crystal  space group  case  theory  heat of formation [eV per atom]  measured
BaAg2Si2  I4/mmm  -  r2SCAN meta-GGA  -0.27  -
CsKMg2F6  Fm-3m  -  r2SCAN+rVV10  -3.57  -
Be₄GeRh₅  C2/m  -  r2SCAN meta-GGA  -0.67  -
CHfLu  P3m1  -  r2SCAN meta-GGA  -0.62  -
Cl₂Pd  Imma  -  r2SCAN+rVV10  -0.69  Cl2Pd (phase not stated): formation enthalpy -171.5 kJ/mol (298 K)
AsKRu  P4/nmm  -  r2SCAN meta-GGA  -0.47  -
C49 TiSi2  Cmcm  -  r2SCAN meta-GGA  -0.55  TiSi2 (Fddd): formation enthalpy -170 kJ/mol (give or take 0.029, by high-temperature calorimetry)
marcasite-type MnSb2  Pnnm  -  r2SCAN+rVV10  -0.13  -
Fe8Rh3Al  P4mm  -  r2SCAN meta-GGA  -0.29  -
TlBiTe2  R-3m  no spin  r2SCAN+rVV10  -0.34  -
HgSe₂Ta₄  I4/mmm  -  r2SCAN+rVV10  -0.45  -
F₆FeY  R3̄  -  r2SCAN+U  -3.51  -